Calculated properties

When Mn2PdNi5 (No. 47) is calculated with DFT (PBEsol), the theoretical density is 9.291 g/cm3, the mean nearest-neighbor separation is 2.488 angstrom, the cell parameter a is 3.568 angstrom, the cell length b is 3.579 angstrom, the c-axis length is 7.135 angstrom and the average Pd-site bond length (12 nearest neighbors) is 2.558 angstrom.
When WC-type vanadium mononitride is calculated with SevenNet-l3i5 (machine-learned potential), the lowest q = 0 optical phonon frequency ν_opt (minus sign if imaginary) is 457.4 1/cm.
When InCuGa2O4 (No. 187) is calculated with DFT (PBEsol), the volume per atom is 11.8 Å³/atom.
When SiO2 (Ima2) (-2% uniaxial strain along [100]) is calculated with HSE06@PBE, the computed band-gap energy is 7.42 eV. Experiment gives unstrained SiO2 (amorphous, fused silica) a band gap of 9.0 eV (298 K).
When In7Sb (No. 187) is calculated with PBE+D3 (remark: doubtful), the density of electronic states g(E) within roughly 0.2 eV on either side of the Fermi level is 0.509 states/eV per atom.
We ran PET-OMAD-S (machine-learned potential) on Zr3Ge3N8 (No. 146) (remark: doubtful: it relaxed to a cell whose proportions differ from the given one's by over 8%) and found that its volume per atom is 12.5 Å³/atom.
We ran HSEsol on MgGeN2 (magnesium germanium nitride) (No. 166) (under uniaxial strain of -0.8% in the [0001] direction) and found that its computed E_g^dir is 3.925 eV. In the lab, MgGeN2 (Pna21) shows a band gap of 4.28 eV (film, optical transmittance).
When Ga2AlP3 (No. 119) is calculated with PET-MAD-S 1.6 (machine-learned potential), the VRH shear modulus G is 48.41 GPa, the Hill Young's modulus E_H is 120.5 GPa, the C11 is 152.3 GPa, the C12 is 26.27 GPa, the C13 is 57.32 GPa and the C33 is 122.8 GPa.
We ran LDA (VWN) on CrSBr (chromium sulfur bromide) (No. 59) and found that its maximum site-projected spin moment is 2.777 Bohr magnetons. Experimentally, CrSBr (Pmmn) has an ordered moment of 3.09 μB (orthorhombic FeOCl-type, for Cr, 1.8 K, neutron powder diffraction).
We ran PW91 on RuIr (P4/mmm) (+2.25% biaxial strain in the (001) plane, other dimensions held) and found that its computed band-gap energy is 0.00 eV.
We ran r2SCAN meta-GGA on layered α-lithium aluminum oxide ((0001) biaxial strain, ε = +1.2%) and found that its computed band-gap energy is 7.02 eV.
When GeBi2S2Te2 (No. 160) (P = 1.5 GPa) is calculated with DFT-LDA, the volume per atom is 25.5 Å³/atom.